Computed values

We ran DFT-r2SCAN on orthorhombic tungsten diphosphide and found that its K_0 is 198 GPa. Experiment gives WP2 (Cmc21) a bulk modulus of 234 GPa (equation-of-state fit to compression data).

When monoclinic Y8PdGa2 (No. 12) is calculated with DFT-r2SCAN, the Ga 4p orbital occupancy per atom is 2.6 and the Ga 4p-band center vs. E_F (occupied states) is -1.71 eV.

We ran r²SCAN+rVV10 shifted to the HSE06 gap on monoclinic Sr3In2As4 (No. 12) and found that its b-axis refractive index at 589 nm is 3.40, its refractive index at 589 nm normal to the bc plane is 3.41 and its real part of the refractive index for E ∥ c at 589 nm is 3.93.

We ran DFT-r2SCAN on monoclinic Ba4RhSn (No. 15) and found that its Fermi-level DOS including spin-orbit effects is 0.38 per eV per atom.

When monoclinic SrZnTeO5 (No. 15) is calculated with DFT-r2SCAN, the average Sr Bader charge is 1.67 e, the average Zn Bader charge is 1.35 e, the average Te Bader charge is 3.47 e and the average O Bader charge is -1.30 e.

We ran DFT-r2SCAN on orthorhombic Ba2AuZn (No. 38) and found that its interband imaginary permittivity ε″ at 0.5 eV is 70, its interband imaginary permittivity ε″ at 0.75 eV is 48, its interband imaginary permittivity ε″ at 1 eV is 26, its interband imaginary permittivity ε″ at 1.25 eV is 23, its interband imaginary permittivity ε″ at 1.5 eV is 17 and its interband imaginary permittivity ε″ at 2 eV is 7.3.

We ran DFT-r2SCAN on tetragonal ZrIr5P (No. 123) and found that its K_0 is 290 GPa.

We ran r²SCAN+rVV10 on monoclinic C3H6CdO6 (No. 15) and found that its O 2p orbital occupancy per atom is 4.9 and its DOS-weighted average of E − E_VBM over occupied O 2p states is -3.23 eV.

We ran DFT-r2SCAN on monoclinic MgAg4Ga3 (No. 12) and found that its Ag 4d partial density of states at the Fermi level per eV per Ag atom is 0.052, its Ga 4s partial density of states at the Fermi level per eV per Ga atom is 0.10 and its Ga 4p partial density of states at the Fermi level per eV per Ga atom is 0.38.

When hexagonal SrNbGe3 (No. 194) is calculated with DFT-r2SCAN, the cell volume per atom is 21.2 Å^3/atom.

We ran DFT-r2SCAN on KGeH2F8 (P-1) and found that its magnetization M is 0.08 μ_B/atom.

When orthorhombic Sr3Mg4Pd4 (No. 71) is calculated with DFT-r2SCAN, the elastic constant C11 is 76.7 GPa, the elastic constant C12 is 46.4 GPa, the elastic constant C13 is 34.9 GPa, the elastic constant C22 is 73.8 GPa, the elastic constant C23 is 31.8 GPa and the elastic constant C33 is 85.3 GPa.

We ran DFT-r2SCAN on monoclinic Cm3Re2O10 (No. 12) and found that its mean Bader volume per curium atom is 16.7 Å³, its average QTAIM atomic volume of Re is 9.4 Å³ and its average QTAIM atomic volume of O is 12.2 Å³.

We ran r²SCAN+U+rVV10 on trigonal K3AgMn2Br9 (No. 164) and found that its V_zz at the Ag nucleus is -0.09 ×10²¹ V/m², its EFG asymmetry parameter η at the Ag site is 0.00, its V_zz at the Mn nucleus is 0.08 ×10²¹ V/m², its EFG asymmetry parameter η at the Mn site is 0.00, its Mn quadrupolar coupling constant C_Q (absolute value) is 0.671 MHz and its frequency of the uppermost Mn NQR line is 0.201 MHz.

When hexagonal BaZnAl (No. 187) is calculated with DFT-r2SCAN, the ΔH_f is -0.20 eV per atom.

When CsPbYBr6 (P312) is calculated with r²SCAN+rVV10 shifted to the HSE06 gap, the RI at 589 nm (polarization ⊥ c) is 1.90 and the real part of the refractive index for E ∥ c at 589 nm is 1.85.